{"compound": "Pb2Si3C5", "space_group": "C2, monoclinic", "method": "LAK", "remark": "doubtful: it includes the strain energy of another functional's geometry", "ΔHf [eV atom⁻¹]": 0.50}
{"compound": "WSi2", "space_group": "Fm-3m", "method": "PBEsol", "DOS within ~0.2 eV of EF [states/eV per atom]": 0.724, "energy relative to the P6222 phase [meV per atom]": 856.7}
{"compound": "Ga4Te2SeS", "space_group": "P3m1, trigonal", "system": "ordering with P3m1 symmetry, 12% of pairs unlike", "method": "HSEsol", "calculated band gap Eg [eV]": 0.92}
{"compound": "NiCoFe2", "space_group": "P4mm, tetragonal", "system": "uniaxial strain ∥ [100]: +1.5%", "method": "PBEsol", "c [Å]": 20.66, "mass per unit volume [g/cm³]": 8.775, "avg. NN distance rNN [Å]": 2.469, "smallest first-neighbour distance of iron [Å]": 2.451, "largest Fe–ligand distance in the first coordination shell [Å]": 2.520, "strain averaged over the two transverse directions [%]": -0.419}
{"compound": "zinc-blende hafnium carbide", "space_group": "F-43m, cubic", "method": "r2SCAN+rVV10", "calculated band gap Eg [eV]": 0.54}
{"compound": "LaAlO3 (lanthanum aluminate)", "space_group": "Imma, orthorhombic", "method": "PET-MAD-S 1.6+D3(BJ) (machine-learned potential)", "V/N [Å³ per atom]": 10.7, "experiment": "LaAlO3 (Pm-3m): volume 11.08 Å³/atom (diffraction)"}
{"compound": "rock-salt ZnO", "space_group": "Fm-3m", "system": "+0.5% biaxial strain in the (001) plane", "method": "PBEsol", "mass per unit volume [g/cm³]": 6.894, "avg. NN distance rNN [Å]": 2.125, "smallest first-neighbour distance of oxygen [Å]": 2.125, "largest O–ligand distance in the first coordination shell [Å]": 2.148, "out-of-plane strain ε⊥ for the (001) orientation [%]": -0.581, "experiment": "unstrained ZnO (rock salt, Fm-3m): density 6.91 g/cm³"}
{"compound": "γ′-Fe4C", "space_group": "Pm-3m, cubic", "system": "magnetic ordering: ferromagnetic", "method": "PBE", "DOS within ~0.4 eV of EF [states/eV per atom]": 0.996, "spin polarization ratio near the Fermi energy [%]": -48.88, "highest spin magnetic moment among all atomic sites [μ_B]": 3.025}
{"compound": "Ru3MoZr2Si3", "space_group": "Amm2, orthorhombic", "system": "biaxial ε∥ = +0.75%, (001) plane", "method": "PBEsol", "DOS within ~0.2 eV of EF [states/eV per atom]": 0.600, "strain energy [meV per atom]": 1.802, "avg. in-plane stress (+ = tension) [GPa]": 2.678}
{"compound": "CdSbAlS4", "space_group": "I-4, tetragonal", "system": "1.5 GPa", "method": "PET-OMat-S (machine-learned potential)", "V/N [Å³ per atom]": 25.1}
{"compound": "FeRuBi2O6", "space_group": "R3, rhombohedral", "system": "+1.6% (0001) biaxial strain, out-of-plane dimension fixed", "method": "MACE-MPA-0 (machine-learned potential)", "strain energy [meV per atom]": -0.454, "avg. in-plane stress (+ = tension) [GPa]": 2.128}
{"compound": "SnLi4SiP4", "space_group": "Amm2, orthorhombic", "system": "12 GPa", "method": "PBE", "V/N [Å³ per atom]": 15.4}
{"compound": "IrFeMg2O6", "space_group": "P2_1/c, monoclinic", "method": "r2SCAN", "magnetization M [μ_B/atom]": 0.30}
{"compound": "SiO2 (silica)", "space_group": "P6_322, hexagonal", "system": "4 GPa", "method": "Tersoff (force field)", "V/N [Å³ per atom]": 15.8, "experiment": "SiO2 (P3121) at ambient pressure: volume 12.58 Å³/atom (diffraction)"}
{"compound": "MoWS3Te", "space_group": "P3m1, trigonal", "system": "biaxial ε∥ = -3%, (0001) plane", "method": "LDA", "strain energy [meV per atom]": 31.13, "avg. in-plane stress (+ = tension) [GPa]": -9.187}
{"compound": "Hg3S2Te", "space_group": "C2, monoclinic", "system": "ordering with P1 symmetry, 13% of pairs unlike", "method": "PBEsol+D3(BJ)", "conduction-band effective mass [m0]": 0.48}
{"compound": "Ti2HfN3", "space_group": "C2/m, monoclinic", "system": "biaxial ε∥ = +3%, (001) plane", "method": "PET-OMat-S (machine-learned potential)", "strain energy [meV per atom]": 26.27, "avg. in-plane stress (+ = tension) [GPa]": 13.10}
{"compound": "Sn3S2Se4", "space_group": "C2/m, monoclinic", "system": "biaxial ε∥ = +1%, (100) plane", "method": "PBE+D3(BJ)", "largest Sn–ligand distance in the first coordination shell [Å]": 2.731, "out-of-plane strain ε⊥ for the (100) orientation [%]": -1.008}
{"compound": "Ag4Fe6Na", "space_group": "Fddd, orthorhombic", "method": "PBE", "lattice parameter a [Å]": 7.668, "unit cell dimension b [Å]": 9.839, "c [Å]": 20.15}
{"compound": "AlBNP", "space_group": "P-6m2", "method": "PBE+D3(BJ)", "B0 [GPa]": 85}
{"compound": "FeZr2B2", "space_group": "P4/mbm, tetragonal", "system": "+2.4% [001]/[100] shear strain", "method": "WC", "DOS within ~0.2 eV of EF [states/eV per atom]": 0.380, "spin polarization ratio near the Fermi energy [%]": -0.74, "highest spin magnetic moment among all atomic sites [μ_B]": 0.424}
{"compound": "calcite-type nickel carbonate", "system": "biaxial ε∥ = -0.5%, (0001) plane", "method": "mBJ", "magnetization M [μ_B/atom]": 0.00}
{"compound": "fcc aluminum", "method": "r2SCAN", "DOS at the Fermi level [states/eV per atom]": 0.394, "Fermi-surface average of vF [10⁵ m/s]": 14.82}
{"compound": "Pd4Co2Ge2Si", "space_group": "Pm, monoclinic", "method": "PBE", "average first-shell bond length around the Co site [Å]": 2.732}